Ag-Al compound AgAl (P6̄m2, no. 187)
functional: DFT-PBEsol
length of lattice vector a: 2.937 Å
c-axis length: 4.337 Å
ρ_calc: 6.913 g/cc
avg. NN distance r_NN: 2.753 Å

Ta-Pd compound TaPd₂ (Immm, no. 71)
functional: DFT-PBEsol
length of lattice vector a: 2.851 Å
lattice parameter b: 3.835 Å
c-axis length: 8.379 Å
ρ_calc: 14.28 g/cc
avg. NN distance r_NN: 2.761 Å
expt.: a = 2.896, b = 3.79, c = 8.397 Å (diffraction, on the paper's own axes)

barium mercury oxide BaHgO₂ (R3̄m, no. 166)
functional: DFT-r2SCAN
length of lattice vector a: 4.122 Å
c-axis length: 19.50 Å
ρ_calc: 6.420 g/cc
avg. NN distance r_NN: 2.161 Å
shortest bond length from O to its first coordination sphere: 1.983 Å
longest O bond length in the first coordination shell: 1.983 Å
expt.: a = 4.099, c = 19.355 Å (powder, diffraction)

ε-zirconium dihydride (I4/mmm, no. 139), external pressure of 15 GPa
functional: DFT-PBEsol
length of lattice vector a: 3.448 Å
c-axis length: 4.113 Å
ρ_calc: 6.334 g/cc
avg. NN distance r_NN: 2.007 Å
shortest bond length from Zr to its first coordination sphere: 2.007 Å
longest Zr bond length in the first coordination shell: 2.007 Å
expt.: ZrH2 (I4/mmm) at ambient pressure: a = 3.506, c = 4.455 Å (diffraction); ZrH2 (tetragonal, I4/mmm) at ambient pressure: density = 5.62 g/cm³ (298 K)

rutile stannic oxide, +1.5% (001) biaxial strain
functional: DFT-PBEsol
length of lattice vector a: 4.842 Å
c-axis length: 3.181 Å
ρ_calc: 6.710 g/cc
avg. NN distance r_NN: 2.071 Å
shortest bond length from Sn to its first coordination sphere: 2.071 Å
longest Sn bond length in the first coordination shell: 2.098 Å
expt.: unstrained SnO2 (P42/mnm): density = 6.99 g/cm³; unstrained SnO2 (rutile, P42/mnm): a = 4.734, c = 3.185 Å

cubic boron phosphide, external pressure of 10 GPa
functional: DFT-PBEsol
length of lattice vector a: 4.438 Å
ρ_calc: 3.175 g/cc
avg. NN distance r_NN: 1.922 Å
shortest bond length from P to its first coordination sphere: 1.922 Å
longest P bond length in the first coordination shell: 1.922 Å
relative change in volume ΔV/V_0: -5.197 %
expt.: BP (sphalerite, F-43m) at ambient pressure: a = 4.538 Å (298 K, low-temperature form), density = 2.97 g/cm³ (theoretical (X-ray) density)

hexagonal InGaO₃ (P6₃/mmc, no. 194), uniaxial [0001] strain of +1.6%
functional: DFT-PBEsol
length of lattice vector a: 3.313 Å
c-axis length: 12.26 Å
ρ_calc: 6.628 g/cc
avg. NN distance r_NN: 1.999 Å
shortest bond length from Ga to its first coordination sphere: 1.913 Å
longest Ga bond length in the first coordination shell: 1.986 Å
expt.: unstrained InGaO3 (P63/mmc): a = 3.31, c = 12.039 Å (database record of J. Inorg. Nucl. Chem. 30)

AlBN₂ (P4̄m2, no. 115), -2% (110) biaxial strain
functional: DFT-PBEsol
length of lattice vector a: 2.794 Å
c-axis length: 4.046 Å
ρ_calc: 3.463 g/cc
avg. NN distance r_NN: 1.681 Å
shortest bond length from Al to its first coordination sphere: 1.827 Å
longest Al bond length in the first coordination shell: 1.827 Å

B2 CoAl (Pm-3m)
functional: DFT-PBEsol
length of lattice vector a: 2.823 Å
ρ_calc: 6.345 g/cc
avg. NN distance r_NN: 2.444 Å
average bond length from Co to its 8 closest atoms: 2.444 Å
expt.: a = 2.86 Å, density = 6.04 g/cm³ (cubic, theoretical density)

rock-salt strontium telluride (Fm3̄m, no. 225)
functional: DFT-PBEsol
length of lattice vector a: 6.614 Å
ρ_calc: 4.940 g/cc
avg. NN distance r_NN: 3.307 Å
shortest bond length from Sr to its first coordination sphere: 3.307 Å
longest Sr bond length in the first coordination shell: 3.307 Å
expt.: a = 6.66 Å (cF8), density = 4.83 g/cm³ (rock-salt)

calcite calcium carbonate
functional: DFT-PBEsol
length of lattice vector a: 5.007 Å
c-axis length: 16.86 Å
ρ_calc: 2.725 g/cc
avg. NN distance r_NN: 1.506 Å
shortest bond length from O to its first coordination sphere: 1.295 Å
longest O bond length in the first coordination shell: 1.295 Å
expt.: a = 4.989, c = 17.062 Å (calcite, 299 K, X-ray powder diffraction), density = 2.72 g/cm³ (calcite, from specific gravity)

tantalum tungsten silicide TaWSi₄ (Cmmm, no. 65)
functional: DFT-PBEsol
length of lattice vector a: 4.570 Å
lattice parameter b: 7.967 Å
c-axis length: 4.567 Å
ρ_calc: 9.531 g/cc
avg. NN distance r_NN: 2.641 Å

hafnium tantalum carbide HfTa₂C₃ (I4/mmm, no. 139)
functional: DFT-PBEsol
length of lattice vector a: 3.176 Å
c-axis length: 13.46 Å
ρ_calc: 14.11 g/cc
avg. NN distance r_NN: 2.226 Å

Al2PAs (R-3m)
functional: DFT-PBEsol
length of lattice vector a: 3.605 Å
c-axis length: 18.12 Å
ρ_calc: 3.906 g/cc
avg. NN distance r_NN: 2.547 Å

SnSiO₄ (I4̄, no. 82), uniaxial [001] strain of -1.2%
functional: DFT-r2SCAN
length of lattice vector a: 5.275 Å
c-axis length: 7.686 Å
ρ_calc: 3.273 g/cc
avg. NN distance r_NN: 1.677 Å
shortest bond length from Si to its first coordination sphere: 1.625 Å
longest Si bond length in the first coordination shell: 1.625 Å

NbGa3 (I4/mmm)
functional: DFT-PBEsol
length of lattice vector a: 3.772 Å
c-axis length: 8.672 Å
ρ_calc: 8.129 g/cc
avg. NN distance r_NN: 2.667 Å
expt.: a = 3.78, c = 8.71 Å (D022)

rock-salt niobium(IV) carbide (Fm3̄m, no. 225), external pressure of 7.5 GPa
functional: DFT-PBEsol
length of lattice vector a: 4.417 Å
ρ_calc: 8.088 g/cc
avg. NN distance r_NN: 2.208 Å
shortest bond length from Nb to its first coordination sphere: 2.208 Å
longest Nb bond length in the first coordination shell: 2.208 Å
relative change in volume ΔV/V_0: -2.212 %
expt.: NbC (face centered cubic, Fm-3m) at ambient pressure: a = 4.47 Å; NbC (face-centred cubic, Fm-3m) at ambient pressure: density = 7.8 g/cm³

palladium cadmium fluoride PdCdF₆ (R3̄, no. 148)
functional: DFT-PBEsol
length of lattice vector a: 5.111 Å
c-axis length: 14.39 Å
ρ_calc: 5.093 g/cc
avg. NN distance r_NN: 1.957 Å
expt.: a = 5.08 Å (powder), density = 5.07 g/cm³ (LiSbF6 type, direct density measurement)

B2 ruthenium monosilicide
functional: DFT-PBEsol
length of lattice vector a: 2.909 Å
ρ_calc: 8.716 g/cc
avg. NN distance r_NN: 2.519 Å
shortest Ru–X distance (X any atom): 2.519 Å
expt.: a = 2.9 Å (α, CsCl type), density = 8.5 g/cm³ (β, B2)

wurtzite gallium(III) nitride, external pressure of 8 GPa
functional: DFT-PBEsol
length of lattice vector a: 3.140 Å
c-axis length: 5.117 Å
ρ_calc: 6.363 g/cc
avg. NN distance r_NN: 1.920 Å
shortest bond length from Ga to its first coordination sphere: 1.920 Å
longest Ga bond length in the first coordination shell: 1.926 Å
expt.: GaN (P63mc) at ambient pressure: density = 6.1 g/cm³ (298 K); GaN (hexagonal, P63mc) at ambient pressure: a = 3.19, c = 5.18 Å

TiSiC₂ (P3m1, no. 156), uniaxial [0001] strain of +2%
functional: DFT-PBEsol
length of lattice vector a: 3.223 Å
c-axis length: 5.158 Å
ρ_calc: 3.578 g/cc
avg. NN distance r_NN: 1.919 Å
shortest bond length from Ti to its first coordination sphere: 1.968 Å
longest Ti bond length in the first coordination shell: 2.116 Å

vacancy-ordered double perovskite rubidium hexachlorostannate, external pressure of 1.5 GPa
functional: DFT-r2SCAN
length of lattice vector a: 9.897 Å
ρ_calc: 3.442 g/cc
avg. NN distance r_NN: 2.672 Å
shortest bond length from Rb to its first coordination sphere: 3.499 Å
longest Rb bond length in the first coordination shell: 3.499 Å
relative change in volume ΔV/V_0: -7.444 %
expt.: Rb2SnCl6 (Fm-3m) at ambient pressure: a = 10.02 Å (single crystal, 105 K, single-crystal X-ray diffraction)

L12 LaSn3 (Pm-3m)
functional: DFT-PBEsol
length of lattice vector a: 4.733 Å
ρ_calc: 7.752 g/cc
avg. NN distance r_NN: 3.347 Å
average bond length from La to its 12 closest atoms: 3.347 Å
expt.: a = 4.77 Å (L1_2)

cadmium(II) chloride (R3̄m, no. 166), external pressure of 6 GPa
functional: PBE+D3(BJ)
length of lattice vector a: 3.722 Å
c-axis length: 16.09 Å
ρ_calc: 4.730 g/cc
avg. NN distance r_NN: 2.595 Å
shortest bond length from Cl to its first coordination sphere: 2.595 Å
longest Cl bond length in the first coordination shell: 2.595 Å
expt.: CdCl2 (C19, R-3m) at ambient pressure: a = 3.86, c = 17.5 Å; CdCl2 (R-3m) at ambient pressure: density = 4.047 g/cm³ (298 K, specific gravity)

rock-salt scandium antimonide, external pressure of 1.5 GPa
functional: DFT-PBEsol
length of lattice vector a: 5.770 Å
ρ_calc: 5.763 g/cc
avg. NN distance r_NN: 2.885 Å
shortest bond length from Sc to its first coordination sphere: 2.885 Å
longest Sc bond length in the first coordination shell: 2.885 Å
relative change in volume ΔV/V_0: -1.985 %
expt.: ScSb (rock-salt, Fm-3m) at ambient pressure: a = 5.86 Å

indium (I4/mmm, no. 139), +1% (110) biaxial strain
functional: DFT-PBEsol
length of lattice vector a: 3.355 Å
c-axis length: 4.536 Å
ρ_calc: 7.471 g/cc
avg. NN distance r_NN: 3.254 Å
shortest bond length from In to its first coordination sphere: 3.254 Å
longest In bond length in the first coordination shell: 3.355 Å
expt.: unstrained In (A6, I4/mmm): density = 7.31 g/cm³ (298 K); unstrained In (tetragonal, I4/mmm): a = 3.252, c = 4.946 Å (299 K)

Ca-Cu compound CaCu₅ (P6/mmm, no. 191)
functional: DFT-PBEsol
length of lattice vector a: 5.021 Å
c-axis length: 3.981 Å
ρ_calc: 6.836 g/cc
avg. NN distance r_NN: 2.535 Å
expt.: a = 5.082, c = 4.078 Å

GaBP2 (R3m)
functional: DFT-PBEsol
length of lattice vector a: 3.509 Å
c-axis length: 17.58 Å
ρ_calc: 3.786 g/cc
avg. NN distance r_NN: 2.068 Å

potassium lanthanum sulfide (R3̄m, no. 166), +4.5% (0001) biaxial strain
functional: DFT-PBEsol
length of lattice vector a: 4.433 Å
c-axis length: 20.86 Å
ρ_calc: 3.397 g/cc
avg. NN distance r_NN: 3.015 Å
shortest bond length from K to its first coordination sphere: 3.286 Å
longest K bond length in the first coordination shell: 3.286 Å
expt.: unstrained KLaS2 (R-3m): a = 4.265, c = 21.929 Å (300 K, diffraction)

zinc-blende beryllium sulphide (F4̄3m, no. 216), uniaxial [111] strain of +3%
functional: DFT-PBEsol
length of lattice vector a: 4.871 Å
ρ_calc: 2.363 g/cc
avg. NN distance r_NN: 2.099 Å
shortest bond length from S to its first coordination sphere: 2.099 Å
longest S bond length in the first coordination shell: 2.138 Å
avg. transverse strain ε_T: -0.461 %
expt.: unstrained BeS (ZnS type, F-43m): density = 2.36 g/cm³; unstrained BeS (sphalerite, F-43m): a = 4.865 Å (298 K)

GaBAs2 (P-4m2), +1% biaxial strain in the (001) plane
functional: DFT-PBEsol
length of lattice vector a: 3.692 Å
c-axis length: 5.346 Å
ρ_calc: 5.250 g/cc
avg. NN distance r_NN: 2.224 Å
shortest bond length from B to its first coordination sphere: 2.164 Å
longest B bond length in the first coordination shell: 2.164 Å

rhombohedral yttrium oxyfluoride (R3̄m, no. 166), external pressure of 2.5 GPa
functional: DFT-PBEsol
length of lattice vector a: 3.742 Å
c-axis length: 18.62 Å
ρ_calc: 5.467 g/cc
avg. NN distance r_NN: 2.282 Å
shortest bond length from O to its first coordination sphere: 2.230 Å
longest O bond length in the first coordination shell: 2.239 Å
expt.: YOF (rhombohedral, R-3m) at ambient pressure: a = 3.826, c = 18.97 Å (hexagonal axes), density = 5.23 g/cm³ (powder, X-ray density, X-ray diffraction)